Calculated properties

HfAgZnIn (P4mm, #99) / HISS / cell volume per atom 18.7 Å3/atom
YAu2Ge2 (I4/mmm, #139), at 9 GPa / TM / cell volume per atom 18.0 Å3/atom
Sc3HfZr2Ni6 (C2/m, #12), +1% equibiaxial strain in (001) / r²SCAN / cell volume per atom 16.0 Å3/atom
BeO (P4_2/mnm, #136), ε_[100] = +4.5%, uniaxial / r²SCAN / cell volume per atom 7.3 Å3/atom; vs expt.: unstrained BeO (P42/mnm): volume 6.97 Å³/atom (diffraction)
NiSn (P6_3/mmc, #194) / HISS / cell volume per atom 16.6 Å3/atom; vs expt.: volume 18.18 Å³/atom (diffraction)
CsNaLiAs (R3m, #160) / B3PW91 / cell volume per atom 33.3 Å3/atom
RbSrCaO6I (R3, #146), at 5 GPa / GGA-PBEsol / cell volume per atom 14.9 Å3/atom
zinc-blende CdS (F-43m, #216), -0.5% equibiaxial strain in (110) / WC / cell volume per atom 24.5 Å3/atom; vs expt.: unstrained CdS (F-43m): volume 24.81 Å³/atom (diffraction)
LuAl (Pm-3m, #221), ε_[001] = +0.8%, uniaxial / r2SCAN+SOC / cell volume per atom 21.2 Å3/atom
V2CuAl (P4/mmm, #123) / HSE / cell volume per atom 13.0 Å3/atom
alpha-GeSe (Pnma) / rVV10 / cell volume per atom 25.0 Å3/atom; vs expt.: volume 22.91 Å³/atom (diffraction)
ordered Ga0.75Al0.25Sb (Amm2, #38), ε_[001] = -1.2%, uniaxial / HSEsol / cell volume per atom 28.1 Å3/atom
YPSe4 (P-1, #2), at 1 GPa / HSE06+D3 / cell volume per atom 26.2 Å3/atom
RbK2InCl4 (P2/m, #10), +0.75% equibiaxial strain in (001) / LDA / cell volume per atom 29.9 Å3/atom
Ga4BSb5 (R3m, #160) / WC / cell volume per atom 26.9 Å3/atom
ordered Sn0.5Ge0.5 (Cmc2_1, #36) / PET-OMAD-S (machine-learned potential) / cell volume per atom 27.4 Å3/atom
Rb2Li2ZrTe4 (C222, #21) / r²SCAN / cell volume per atom 36.5 Å3/atom
Ba2PdCuAl6 (R-3m, #166) / PET-OMat-S (machine-learned potential) / cell volume per atom 23.0 Å3/atom
Li3H3I2ClBr3 (Cm, #8), +0.5% equibiaxial strain in (001) / GGA-PBEsol / cell volume per atom 24.7 Å3/atom
SiGeN2O (P1, #1) / r²SCAN / cell volume per atom 12.2 Å3/atom
beta-cristobalite SiO2 (I-42d, #122), +1.6% equibiaxial strain in (001) / BEEF-vdW / cell volume per atom 15.5 Å3/atom; vs expt.: unstrained SiO2 (P3221): volume 12.55 Å³/atom (diffraction)
CaZn2P2 (P-3m1, #164) / rev-vdW-DF2 / cell volume per atom 19.2 Å3/atom; vs expt.: volume 19.31 Å³/atom (diffraction)
Rh4As4SO3 (Cm, #8) / MACE-MPA-0 (machine-learned potential) / cell volume per atom 15.5 Å3/atom
NiCoGe2Si2 (R3m, #160) / r2SCAN+rVV10 / cell volume per atom 13.7 Å3/atom
CsNa2RhCl6 (R-3, #148), at 6 GPa / PET-MAD-S 1.6 (machine-learned potential) / cell volume per atom 23.4 Å3/atom
B1 SrSe, -2.4% equibiaxial strain in (001) / AM05 / cell volume per atom 28.9 Å3/atom; vs expt.: unstrained SrSe (Fm-3m): volume 30.23 Å³/atom (diffraction)
ordered Mg0.75Hg0.25S (P-43m, #215) / LDA / cell volume per atom 22.5 Å3/atom
ordered MgS0.2Se0.8 (I4/mmm, #139) / GGA-PBEsol / cell volume per atom 19.7 Å3/atom
ordered Zr0.5Ti0.5N (C2/m, #12) / r²SCAN / cell volume per atom 10.9 Å3/atom
Ti2AgAl3 (P3m1, #156) / r²SCAN / cell volume per atom 16.7 Å3/atom
GeTe2 (Fdd2) / PET-OMat-S (machine-learned potential) / cell volume per atom 39.6 Å3/atom
Cs2ZnO2 (I4/mmm, #139) / LDA / cell volume per atom 24.4 Å3/atom